Computed values

Crystal & Space group & Case & Method & Remark & Result & experiment \\
\hline
Ti$_{3}$Mo$_{3}$C$_{2}$N$_{4}$ & P$\bar{3}$m1, trigonal & [11$\bar{2}$0]–[1$\bar{1}$00] shear strain: +3.6% & DFT-PBE & - & DOS near E$_{F}$ (about ±0.4 eV) 0.460 states/eV per atom & - \\
Co7Si4 & P-6m2 & - & MACE-MPA-0 (machine-learned potential) & - & Hill shear modulus 73.58 GPa; E$_{Hill}$ 198.2 GPa; single-crystal elastic constant C11 355.9 GPa; single-crystal elastic constant C12 205.5 GPa; single-crystal elastic constant C13 132.4 GPa; single-crystal elastic constant C33 310.0 GPa & - \\
LiBiO$_{3}$ & R$\bar{3}$c, rhombohedral & lattice parameters set to LiNbO$_{3}$ values & DFT-PBE & - & ⟨d$_{NN}$⟩ 1.847 angstrom; average distance from the Bi site to its 6 nearest neighbors 2.065 angstrom & - \\
Rb$_{2}$InCuCl$_{6}$ & Fm$\bar{3}$m, cubic & (001)-plane biaxial strain: +2.4%, cell clamped out of plane & PET-OMAD-S (machine-learned potential) & - & energy relative to the unstrained structure 5.907 meV/atom; mean in-plane stress (negative in compression) 1.280 GPa & - \\
MoS2 & - & sheet & DFT-PBE & - & ⟨d$_{NN}$⟩ 2.413 angstrom; distance between the outermost atomic planes 3.127 angstrom; lattice constant a 3.183 angstrom; average distance from the S site to its 3 nearest neighbors 2.413 angstrom & - \\
InGaAl₄N₆ & Cm & (010)-plane biaxial strain: -3%, cell clamped out of plane & HSE06@PBE & - & calculated bandgap 3.9 eV & - \\
Sr$_{2}$Cr$_{3}$O$_{8}$ & C2/m, monoclinic & - & PBE+U & - & V/N 13 Å³/atom & - \\
SrRu2HfO6 & Fm-3m & - & SevenNet-0 (machine-learned potential) & without LO-TO splitting & top zone-centre optical mode 707 cm⁻¹ & - \\
Mg$_{4}$SnSiO$_{8}$ & I$\bar{4}$, tetragonal & - & DFT-PBEsol & - & calculated bandgap 2.8 eV & - \\
KLaTi$_{2}$O$_{6}$ & Amm2, orthorhombic & [001]–[100] shear strain: +3.6% & hybrid DFT (HSE06) & - & calculated minimum direct band gap 3.948 eV & - \\
NiAl6 & Cmcm & - & MS2 & - & DOS near E$_{F}$ (about ±0.4 eV) 0.423 states/eV per atom & - \\
ordered PdSe$_{0.5}$Te$_{0.5}$ & P$\bar{6}$m2, hexagonal & (0001)-plane biaxial strain: -1% & DFT-PBE & without LO-TO splitting & top zone-centre optical mode 167 cm⁻¹ & - \\
TaReSe3Te & P3m1 & - & PBE+D3(BJ) & - & V/N 22 Å³/atom & - \\
delafossite CuInO2 & R-3m & -2% uniaxial strain along [0001] & DFT-PBE & without LO-TO splitting & top zone-centre optical mode 647 cm⁻¹ & unstrained CuInO2 (3-layer polytype, R-3m): highest zone-centre phonon = 678 cm⁻¹ (powder, Raman) \\
zinc-blende GaSb & F$\bar{4}$3m, cubic & - & PBEsol+D3(BJ) & - & Hill shear modulus 32.37 GPa; E$_{Hill}$ 81.41 GPa; single-crystal elastic constant C11 85.67 GPa; single-crystal elastic constant C12 41.12 GPa; single-crystal elastic constant C44 41.59 GPa & shear modulus = 34.2 GPa (isotropic average of measured elastic constants), Young's modulus = 76 GPa (cubic, 298 K), C11 = 88.5 GPa (cubic, 298 K), C12 = 40.3 GPa (at 298 K, from ultrasonic wave velocities), C44 = 43.3 GPa (cubic, 298 K) \\
In$_{2}$GaSb$_{2}$Bi & Imm2, orthorhombic & - & DFT (LDA) & - & formation enthalpy 0.0 eV per atom & - \\